Computed values

With r2SCAN+D3(BJ), we obtain for C₁₆H₄Cl₄N₄ (#2) a lattice parameter a of 5.754 Å, a b-axis length of 6.127 Å, a lattice parameter c of 10.38 Å, a ρ of 1.868 g/cm3 and a mean nearest-neighbor separation of 1.318 Å.

With SCAN+rVV10, we obtain for TeAs₂ (#164) (P = 1 GPa) a V/N of 24 Å³/atom.

Calculations on Zn₂Hg₂CdSe₅ (#160) (ordered R3m structure with 25% unlike-atom pairs) with GAM (remark: doubtful: it includes the strain energy of another functional's geometry) yield an E − E(R3m order, 0% unlike pairs) of -0.425 meV atom⁻¹.

With DFT-PBEsol, we obtain for AlLu₄SiNO₈ (#14) an isotropic shear modulus μ (Hill approximation) of 67.57 GPa, a Young's modulus (Voigt–Reuss–Hill average) of 176.3 GPa, a ν_VRH of 0.304, a polycrystalline P-wave velocity of 5.551 km s⁻¹ and an isotropic aggregate VS of 2.943 km s⁻¹.

With DFT (r2SCAN), we obtain for In₂RhCa (#63) a ρ of 6.938 g/cm3, a mean nearest-neighbor separation of 2.805 Å, a lattice parameter a of 4.343 Å, a b-axis length of 10.40 Å, a lattice parameter c of 7.894 Å and an average nearest-neighbor distance at the 9-coordinate Rh site of 2.870 Å.

With DFT (LDA), we obtain for ZnMg₂CdTe₄ (#25) a harmonic average of the effective mass of holes over crystal directions of 0.276 m₀.

With hybrid DFT (HSE06), we obtain for HfGeN2O (I4mm) a ρ of 6.512 g/cm3, a mean nearest-neighbor separation of 1.885 Å, a lattice parameter a of 3.806 Å, a lattice parameter c of 10.39 Å and a mean first-shell distance ⟨R⟩ for the Ge site of 1.738 Å.

Calculations on BiAg₃Rb₂NaSb (#160) with DFT (r2SCAN) yield a harmonic average of the effective mass of holes over crystal directions of 1.201 m₀.

With DFT (LDA), we obtain for Sb4S3 (R-3m) (+1% biaxial strain in the (0001) plane) an energy relative to the unstrained structure of 1.520 meV atom⁻¹ and an avg. in-plane stress (+ = tension) of 0.964 GPa.

Calculations on GaCd₂CuS₄ (#121) (-1.5% strain along [001], no Poisson relaxation) with MACE-MPA-0 (machine-learned potential) yield an energy relative to the unstrained structure of 1.344 meV atom⁻¹ and a σ (uniaxial, tension positive) of -1.270 GPa.

With PET-OMAD-S (machine-learned potential), we obtain for Cu₆Pt₃NiSc₆ (#174) (P = 6 GPa) a V/N of 16 Å³/atom.

With DFT (r2SCAN), we obtain for Ga₄Ta₂Sc (#139) (under biaxial strain of -1.5% in the (001) plane) an electronic DOS in a window of about ±0.2 eV centered on the Fermi energy of 0.346 states/eV per atom, an energy relative to the unstrained structure of 7.281 meV atom⁻¹ and an avg. in-plane stress (+ = tension) of -4.654 GPa.

Calculations on Al₆CuCo (#187) with DFT (LDA) (remark: doubtful) yield an electronic DOS in a window of about ±0.2 eV centered on the Fermi energy of 0.366 states/eV per atom.

Calculations on AuIn2Bi (R3m) with SevenNet-0 (machine-learned potential) (remark: without LO-TO splitting) yield a highest-frequency Γ mode without LO–TO splitting of 103 1/cm.

With r2SCAN+D3(BJ), we obtain for C₂₀H₈Se₂ (#14) a CBM effective mass of 5.39 m₀.

Calculations on C₄H₁₆Cl₄FeN₂ (#14) (P = 0.5 GPa) with r2SCAN+D3(BJ) yield a longest Fe bond length in the first coordination shell of 2.315 Å and a ΔV/V of -4.049 %.

Calculations on Mo₃WS₂Te₆ (#44) (under biaxial strain of +1% in the (010) plane) with rev-vdW-DF2 yield a harmonic average of the effective mass of holes over crystal directions of 1.383 m₀, an energy relative to the unstrained structure of 2.365 meV atom⁻¹ and an avg. in-plane stress (+ = tension) of 1.657 GPa.

Calculations on D022 VPt3 (I4/mmm) (-0.75% biaxial strain in the (100) plane) with MACE-MPA-0 (machine-learned potential) yield a V/N of 15 Å³/atom. As measured, unstrained VPt3 (I4/mmm) has a volume of 14.58 Å³/atom (diffraction).

Calculations on PdV7Ge4 (P-3m1) (on the lattice of PdNi7Ge4) with HISS yield a calculated energy band gap of 0.0 eV.

With DFT (r2SCAN), we obtain for MgHg2Cd2Te5 (R3m) a V/N of 35 Å³/atom.

Calculations on PdGdGe (#189) with DFT (r2SCAN) yield a net magnetic moment μ of 2.4 μB per atom.

Calculations on MoRu₃N₂ (#156) with r2SCAN+rVV10 yield a V/N of 11 Å³/atom.

Calculations on TiZrHf₂Si₄ (#6) with MS2 (remark: doubtful: it includes the strain energy of another functional's geometry) yield an E_form of -0.7 eV/atom.

Calculations on Bi₂CdGa (#225) with DFT (LDA) (remark: without LO-TO splitting) yield a highest-frequency Γ mode without LO–TO splitting of 89 1/cm.